Calculations on W₂MoNbSe₈ [P3m1] (pressurized to 4 GPa) with GFN1-xTB (tight binding) yield a computed band gap of 0.00 eV. Calculations on B2 MgAu [Pm3̄m] ((111) biaxial strain, ε∥ = +3%, ε⊥ = 0) with PBE yield a computed band gap of 0.00 eV. Calculations on RbI [Pm-3m] (on the lattice of CsI) with HSE06@PBE yield a computed band gap of 4.01 eV. As measured, unstrained RbI (rocksalt, Fm-3m) has a band gap of 6.1 eV. With PBEsol, we obtain for Mn₃Ge [Pm3̄n] (uniaxially strained by +2% along [001], zero transverse strain) a computed band gap of 0.00 eV. Measurements on unstrained Mn3Ge (phase not stated) find a band gap of 0 eV (a metal, no gap). With WC, we obtain for corundum-type indium sesquioxide [R3̄c] a computed band gap of 1.13 eV. In the lab, it shows an optical gap of 3.7 eV (corundum (α)). Calculations on anti-Ruddlesden-Popper Ca4Sb2O [I4/mmm] (-0.8% biaxial strain in the (001) plane) with HSE06@PBE yield a computed band gap of 1.68 eV. With HSE06@PBE, we obtain for BeCd₂PbSe₄ [Pmm2] a computed band gap of 1.36 eV. Calculations on VCoSi [F4̄3m] (ε_biax = +2% in the (001) plane) with HSEsol yield a computed band gap of 1.32 eV. With PBE, we obtain for a sheet of MnPS3 (remark: not the ground state; doubtful: the gap is so narrow that the bands may be crossed or inverted) a computed band gap of 0.14 eV. Calculations on a sheet of SnMgO2 (+3% uniaxial strain along a shortest lattice vector) with HSEsol yield a computed band gap of 3.24 eV. With PBE, we obtain for CrNb₃S₆ [P6₃22] (ε_biax = +1.5% in the (101̄0) plane) a computed band gap of 0.00 eV. With PBEsol, we obtain for hexagonal zinc(II) selenide a computed band gap of 1.29 eV. In experiments on it, the band gap is 2.8 eV (wurtzite). Calculations on NbWSe₂Te₂ [P3m1] (ε_biax = -1% in the (0001) plane) with PBE+D3(BJ) yield a computed band gap of 0.00 eV. With HSE06@PBE, we obtain for ordered Ge₁.₅Si₁.₅N₄ [Pm] (ε_biax = -1% in the (010) plane) a computed band gap of 4.94 eV. Calculations on HfPtSSe₃ [Pm] with HSE06@PBE yield a computed band gap of 0.65 eV. With PBE+D3(BJ), we obtain for Nb2S3Se [P-3m1] (P-3m1 order with 20% unlike pairs) a computed band gap of 0.00 eV. Calculations on rock-salt strontium monoselenide with GW (G0W0@PBEsol) yield a computed band gap of 3.59 eV. When it is measured, the band gap is 3.81 eV (NaCl type, single crystal, 2 K, indirect, X conduction band to Gamma valence band). With PBEsol, we obtain for spinel cadmium gallium oxide [Fd3̄m] (remark: doubtful: the k-points may have missed a band edge, or a crossing of bands) a computed band gap of 1.50 eV. Experiment gives it a band gap of 3.5 eV (powder, diffuse reflectance). With HSE06@PBE, we obtain for ordered HgCl₀.₅I₀.₅ [I4mm] (uniaxial strain ε = +2% along [110]) a computed band gap of 2.59 eV. Calculations on hexagonal niobium disilicide (ε_biax = -3.6% in the (0001) plane) with r2SCAN yield a computed band gap of 0.00 eV. In the lab, unstrained NbSi2 (P6222) shows a band gap of 0 eV (a metal, no gap). With PBEsol, we obtain for Sb2WO6 [Aea2] a computed band gap of 1.06 eV. When Sb2WO6 (P-1) is measured, the band gap is 2.38 eV (nanostructure, UV-vis absorption edge of a suspension). Calculations on ordered BaTi₀.₅Zr₀.₅O₃ [P4/mmm] (uniaxial strain ε = +1% along [100]) with PBEsol yield a computed band gap of 2.22 eV. Measurements on unstrained BaTi0.5Zr0.5O3 (alloy, Pm-3m) find a band gap of 3.3 eV (diffuse reflectance). With HSEsol, we obtain for ordered In₀.₂₅Ga₀.₅Sc₀.₂₅N [P3m1] (uniaxial strain ε = -0.5% along [0001]) a computed band gap of 2.23 eV. Calculations on PtPb₄ [Ccce] with MS2 yield a computed band gap of 0.00 eV. When PtPb4 (tetragonal, related to C16, P4/nbm) is measured, the band gap is 0 eV (a metal, no gap). With PBE0, we obtain for Ba₃Ti₂SnO₉ [Amm2] a computed band gap of 4.58 eV. With revPBE, we obtain for Pt₃IrAl₄ [R3] (uniaxial strain ε = +2% along [0001]) a computed band gap of 0.00 eV. With PBEsol, we obtain for NbSiC₂ [P4̄m2] a computed band gap of 0.00 eV. Calculations on barium nickel tetrafluoride [Cmc2₁] with PBE (remark: doubtful) yield a computed band gap of 1.03 eV. With PBE+D4, we obtain for an isolated sheet of indium sulphide (in the Sb₂S₃ lattice) a computed band gap of 1.64 eV. Calculations on Li₂Mg₂CO [R3m] with HSEsol yield a computed band gap of 0.00 eV. With PBEsol, we obtain for Pb₂SnSe₂Te [I4/mmm] a computed band gap of 0.00 eV. With r2SCAN, we obtain for cubic perovskite TlGeI₃ a computed band gap of 0.34 eV.